Benchmark for DyAsTe (Pnma)

Volume: calculated: vdW-DF-cx 24.38 Å³/atom; r²SCAN+rVV10 24.83 Å³/atom; r²SCAN 25.21 Å³/atom; HSE06+D3 23.49 Å³/atom; optB86b-vdW 24.8 Å³/atom | expt.: 24.71 Å³/atom (153 K, diffraction)